Calculated properties

Formula	Space group	System	Theory	Remark	Maximum zone-center phonon frequency (no LO-TO splitting) [1/cm]	measured
BeIn2SnAs2P2	C2	at 1 GPa	HISS+SOC	without LO-TO splitting	548	-
orthorhombic Au8TaZr	Cmmm	-	GGA-PBEsol	without LO-TO splitting	219	-
2H-NbSe2	P63/mmc	shear strain of +3% between the [1-100] and [0001] directions	HSE06+D3(BJ)	without LO-TO splitting	326	-
ZrGeO4	I41/a	-	HSE	without LO-TO splitting	807	highest zone-centre phonon 802 cm⁻¹ (powder, Raman spectroscopy)
rhombohedral HgCd3SeTe3	R3m	-	r²SCAN	without LO-TO splitting	166	-
rhombohedral TaSi3Ge4	R3m	-	r²SCAN	without LO-TO splitting	403	-
hexagonal PdKCsSi2	P-6m2	-	GGA-PBEsol	without LO-TO splitting	646	-
cubic GaLiAg2F6	Fm-3m	-	SevenNet-0 (machine-learned potential)	without LO-TO splitting	539	-